Computed values

compound & symmetry & case & functional & remark & result & experimental value \\
\hline
Cu2SeBr & R3m & (11-20) surface, 3.9 Å film & rSCAN & - & work function 5.62 eV & - \\
C54 titanium disilicide(001) surface & No. 70 & thickness t = 6.4 Å & r2SCAN & doubtful: it includes the strain energy of another functional's geometry & γ_surf 2.01 J/m^2 & - \\
Pd6SiGe2 & P-6 & - & PBE & doubtful: it includes the strain energy of another functional's geometry & E_mix (ref. Pd2Ge and Pd2Si, both P31m) 5.586 meV/atom & - \\
Ge2Bi2Se5 & P-3m1 & - & LDA & doubtful: it includes the strain energy of another functional's geometry & enthalpy of formation -0.29 eV/atom & - \\
Na2Au intermetallic & No. 140 & (101) surface plane, thickness t = 6.6 Å & PBEsol & - & mean nearest-neighbour (NN) spacing 2.883 Å; height difference between the highest and lowest nuclei in the film 5.280 Å; smallest interatomic separation 2.749 Å & - \\
Ta2TiC3 & Immm & - & PET-MAD-S 1.6 (machine-learned potential) & - & enthalpy of formation -0.89 eV/atom & - \\
NaGaTe2 (sodium gallium telluride) & No. 140 & - & PBEsol & - & lattice parameter along the a axis 8.085 Å; unit-cell parameter c 6.745 Å; density 5.241 g/cm^3; mean nearest-neighbour (NN) spacing 2.832 Å; smallest interatomic separation 2.652 Å & a = 8.22 Å \\
tantalum(V) oxide(010) surface & No. 59 & thickness t = 13.1 Å & PBE & - & computed electronic band gap 1.06 eV & bulk Ta2O5 (phase not stated): band gap 3.9 eV \\